Computed values

## La2ReO5 (space group I4/m), -1.5% uniaxial strain along [110]
HSE06@PBE results
calculated direct band gap: 2.227 eV

## Pt3Al (space group Pm-3m), on the lattice of Pt3Ga
PBE results
D(E) averaged from about 0.2 eV below to about 0.2 eV above E_F: 0.720 states/eV per atom
⟨v_F⟩: 3.695 10⁵ m/s
shear modulus (VRH average): 85.33 GPa
Young's modulus (Voigt–Reuss–Hill average): 224.8 GPa
elastic stiffness c11: 291.6 GPa
elastic stiffness c12: 161.7 GPa

## ZrTe2, isolated sheet, +1% uniaxial strain along the shortest lattice vector
PBE results
lowest zone-center optical phonon frequency (negative if imaginary): 95.25 cm⁻¹

## BaPbTi2O6 (space group Amm2), +1.5% biaxial strain in the (001) plane
PBEsol results
maximum first-shell Ti–neighbour separation r_max: 2.172 Å
strain component in the direction normal to (001): -0.862 %

## monoclinic VNbO4 (space group P21), uniaxial [100] strain of +3%
PBEsol results
D(E) averaged from about 0.4 eV below to about 0.4 eV above E_F: 0.441 states/eV per atom
spin polarization ratio near the Fermi energy: 72.71 %
highest spin magnetic moment among all atomic sites: 1.630 Bohr magnetons
E_strain: 5.301 meV/atom
σ_uniaxial (tensile > 0): 5.544 GPa

## tetragonal Li2CdSiS4 (space group I-4), uniaxially strained by -3% along [001], zero transverse strain
HSE06@PBE results
calculated direct band gap: 4.430 eV
expt.: unstrained Li2CdSiS4 (Pmn21): band gap 3.76 eV

## tetragonal Sr2SnHfO6 (space group P4/mmm)
MACE-MPA-0 (machine-learned potential) results
atomic volume: 14.0 Å3/atom

## rhombohedral SrTiO3 (space group R3m)
r²SCAN+rVV10 results
atomic volume: 11.9 Å3/atom
expt.: SrTiO3 (Pm-3m): volume 11.91 Å³/atom (diffraction)

## tetragonal CaSrZr2O6 (space group P4/mmm), at 10 GPa
PET-OMAD-S (machine-learned potential) results
atomic volume: 13.1 Å3/atom

## cubic Au (space group Im-3m)
PBE results
atomic volume: 18.0 Å3/atom
expt.: Au (Fm-3m): volume 16.96 Å³/atom (diffraction)

## cubic ThO2 (space group Fm-3m), shear strain of +1.8% between the [001] and [110] directions
r2SCAN results
lowest zone-center optical phonon frequency (negative if imaginary): 263.4 cm⁻¹

## trigonal NbZr2O6 (space group P-3m1), (11-20) in-plane biaxial strain of +1%
PET-OMat-S (machine-learned potential) results
E_strain: 2.543 meV/atom
average in-plane normal stress (+ tensile, − compressive): 3.703 GPa

## hexagonal Ti2SiGe (space group P-6m2)
PBEsol results
atomic volume: 16.9 Å3/atom

## rhombohedral Ag2TaNbO6 (space group R-3), lattice parameters set to Na2TaNbO6 values
PBEsol results
calculated band gap: 1.39 eV

## Mg6ZnS7 (space group R-3m), +2% uniaxial strain along [0001], other dimensions held
PBEsol results
effective mass of electrons: 0.40 m₀

## famatinite-type Ga3AlAs4, (100) in-plane biaxial strain of +0.5%
r2SCAN results
remark: without LO-TO splitting
highest optical phonon frequency at Γ: 360 cm⁻¹

## monoclinic SrAg4CdO4 (space group C2)
PBE results
average nearest-neighbor distance at the 4-coordinate Cd site: 2.237 Å

## fcc In
PBE results
density: 7.043 g/cm3
mean distance to the closest neighbouring atom: 3.370 Å
lattice parameter a: 4.766 Å
minimum distance from In to any other atom: 3.370 Å
expt.: In (distorted fcc, I4/mmm): density 7.3 g/cm³

## trigonal ZrSi5C3Ge3 (space group P3m1)
PBE results
remark: doubtful: it includes the strain energy of another functional's geometry
formation energy: 0.22 eV atom⁻¹

## trigonal Ag3IBr2 (space group P-3m1)
SevenNet-0 (machine-learned potential) results
formation energy: -0.38 eV atom⁻¹

## monoclinic Lu2GaAlO6 (space group C2/m)
revTPSS results
effective mass of electrons: 0.36 m₀

## orthorhombic Li2SiO3 (space group Cmc21), (100) in-plane biaxial strain of -1.6%
PBE results
directional harmonic mean hole mass ⟨1/m_h*⟩⁻¹: 2.275 m₀

## willemite-II Si3N4 (space group I-43d)
r²SCAN+D4 results
formation energy: -1.30 eV atom⁻¹
expt.: Si3N4 (β, P63): formation enthalpy -827.8 kJ/mol

## LuSe (space group P63/mmc)
r2SCAN results
density of states at the Fermi level: 0.685 states/eV per atom
⟨v_F⟩: 4.427 10⁵ m/s

## zinc-blende InP (space group F-43m), -2% uniaxial strain along [111]
GW (G0W0@PBE) results
calculated band gap: 1.22 eV
expt.: unstrained InP (zinc blende, F-43m): band gap 1.34 eV (300 K)

## tetragonal CsCeO2 (space group P4/mmm), uniaxially strained by +2% along [001], zero transverse strain
r2SCAN results
remark: doubtful
D(E) averaged from about 0.2 eV below to about 0.2 eV above E_F: 0.374 states/eV per atom
spin polarization ratio near the Fermi energy: 75.97 %

## Mg2Al2O5 (space group P-1)
PBE results
remark: doubtful
directional harmonic mean hole mass ⟨1/m_h*⟩⁻¹: 2.342 m₀

## zinc-blende CdTe
MACE-MPA-0+D3(BJ) (machine-learned potential) results
shear modulus (VRH average): 10.53 GPa
Young's modulus (Voigt–Reuss–Hill average): 28.93 GPa
elastic stiffness c11: 44.88 GPa
elastic stiffness c12: 34.85 GPa
elastic stiffness c44: 17.22 GPa
Poisson's ratio from the Hill-averaged bulk and shear moduli: 0.374
expt.: shear modulus 14.2 GPa, Young's modulus 37 GPa (zincblende), C11 55.7 GPa (zincblende, 77 K), C12 36.8 GPa (cubic, single crystal), C44 19.94 GPa (zincblende, 298 K), Poisson's ratio 0.41 (zincblende)

## TiSnSe4 (space group P3m1)
PBE+D3(BJ) results
lowest zone-center optical phonon frequency (negative if imaginary): 22.44 cm⁻¹

## InN (space group F-43m), +1% uniaxial strain along [111]
PET-OMat-S (machine-learned potential) results
lowest zone-center optical phonon frequency (negative if imaginary): 428.1 cm⁻¹

## 2H-CuAlO2 (space group P63/mmc)
PET-MAD-S 1.6 (machine-learned potential) results
elastic stiffness c44: 49.32 GPa
Poisson's ratio from the Hill-averaged bulk and shear moduli: 0.278
speed of sound (longitudinal, polycrystalline): 7.682 km s⁻¹
transverse sound velocity v_t of the polycrystalline aggregate: 4.260 km s⁻¹
Debye characteristic temperature from elastic data: 657.5 K

## cubic NbRu2Ti (space group Fm-3m)
PBE results
formation energy: -0.47 eV atom⁻¹